Measurements on Be3Al2Si6O18 (P6/mcc) find a formation enthalpy of -9007 kJ/mol (beryl, 298 K).
Q: What does SCAN give for Be3Al2Si6O18 (P6/mcc)?
A: The formation energy is -3.11 eV/atom.

In the lab, Bi2Se3 (R-3m) shows a formation enthalpy of -140.2 kJ/mol, or -0.2906 eV/atom (298 K).
Q: What does BEEF-vdW give for rhombohedral Bi2Se3 (R-3m)?
A: The formation energy is -0.39 eV/atom.

Measurements on BiFeO3 (R3c) find a bulk modulus of 100 GPa (powder, synchrotron XRD in a diamond anvil cell at room temperature).
Task: estimate the LDA, Reuss's bound, as under hydrostatic pressure result for rhombohedral BiFeO3 (R3c, no. 161).
Answer: compression modulus 116 GPa

Experimentally, CaTiO3 (Pm-3m) has a = 3.897 Å (cubic perovskite, high-temperature phase, above about 1400 C).
Task: estimate the PBE+D3 result for cubic CaTiO3 (Pm-3m).
Answer: length of lattice vector a 3.856 Å